First-principles data

[LAK] rutile WO₂: mean atomic volume = 11.2 Å3/atom; vs experimental value: WO2 (P21/c): volume = 11.09 Å³/atom (diffraction)
[DFT-PBE] Ba₂FeTaO₆ in P4/mmm, tetragonal, -1.5% (001) biaxial strain (remark: not the ground state): mean atomic volume = 13.6 Å3/atom